First-principles data

Calculations on BaBi<sub>3</sub> [P6<sub>3</sub>/mmc, hexagonal] with r2SCAN meta-GGA yield a cell volume per atom of 38 Å3/atom.

Calculations on NaCd<sub>2</sub>F<sub>5</sub> [C2/c, monoclinic] with r2SCAN meta-GGA yield a cell volume per atom of 14 Å3/atom.

With r2SCAN+U, we obtain for LiTlF<sub>4</sub> [I4<sub>1</sub>/a, tetragonal] a cell volume per atom of 12 Å3/atom.

Calculations on magnesium hydroxide [Pmn2<sub>1</sub>, orthorhombic] with DFT (PBE) yield a cell volume per atom of 8 Å3/atom. Experiment gives Mg(OH)2 (P-3m1) a volume of 8.15 Å³/atom (diffraction).